Simulation summary

copper tungsten sulfide (Cu2WS4), 2D sheet by HSE06 hybrid DFT -> ionisation energy 6.46 eV
MgCdSSe [P3m1, No. 156], -0.8% biaxial strain in the (10-10) plane by HSE06@PBE -> calculated band-gap energy 2.21 eV
SnMoS4 [P-6m2, No. 187] by DFT-LDA -> lowest q = 0 optical phonon frequency ν_opt (minus sign if imaginary) 38.10 1/cm
alpha-molybdenum ditelluride by GW (G0W0@PBEsol) -> calculated smallest direct gap 1.289 eV; vs expt.: smallest direct gap = 1.06 eV (spectroscopic ellipsometry)
Si5CGe4 [R3m, No. 160], +3% biaxial strain in the (0001) plane by GFN1-xTB (tight binding) -> atomic volume 21.4 Å3/atom
Al6PN5 [P31m, No. 157] by DFT (PBEsol) -> atomic volume 11.7 Å3/atom
LuPtGa2 [P4/mmm, No. 123] by PET-OMat-S (machine-learned potential) -> G_VRH 35.24 GPa, E_Hill 94.65 GPa, elastic modulus C11 144.2 GPa, elastic modulus C12 110.6 GPa, elastic modulus C13 68.87 GPa, elastic modulus C33 131.6 GPa
Mg2ZrTiO6 [I4/m] by DFT (PBE) -> ρ 4.047 g/cc, average nearest-neighbor distance 2.025 Å, cell parameter a 5.474 Å, c lattice constant 7.770 Å, ⟨d⟩ from the Mg site to its 12 NNs 2.769 Å
HfZrSi2O8 [I-4, No. 82] by DFT (PBE) -> lowest q = 0 optical phonon frequency ν_opt (minus sign if imaginary) 164.3 1/cm, average high-frequency dielectric constant 4.428
Pd [Fm-3m] by DFT (PBE) -> atomic volume 15.3 Å3/atom; vs expt.: volume = 14.75 Å³/atom (diffraction)
MnTiO4 [Cmmm, No. 65] by DFT-LDA -> atomic volume 9.5 Å3/atom
cadmium diphosphide (CdP2) [I4122, No. 98] by r2SCAN meta-GGA -> formation enthalpy -0.18 eV per atom
KScZr2O6 [Amm2, No. 38] by r2SCAN meta-GGA -> cell parameter a 8.225 Å, lattice parameter b 5.716 Å, c lattice constant 6.008 Å, ρ 4.262 g/cc, average nearest-neighbor distance 2.096 Å
hieratite (potassium fluorosilicate) by DFT (PBE) -> ρ 2.574 g/cc, average nearest-neighbor distance 1.991 Å, cell parameter a 8.283 Å, ⟨d⟩ from the K site to its 12 NNs 2.950 Å; vs expt.: density = 2.67 g/cm³ (cubic, 290 K), a = 8.184 Å (hieratite, X-ray powder diffraction)
InPbTe [R-3m, No. 166], at 1.5 GPa by rev-vdW-DF2 -> density of electronic states g(E) within roughly 0.2 eV on either side of the Fermi level 0.213 states/eV per atom
calcium zirconate (CaZrO3) [Cm, No. 8], -0.8% biaxial strain in the (010) plane by MACE-MPA-0 (machine-learned potential) -> atomic volume 13.4 Å3/atom; vs expt.: unstrained CaZrO3 (Pm-3m): volume = 12.99 Å³/atom (diffraction)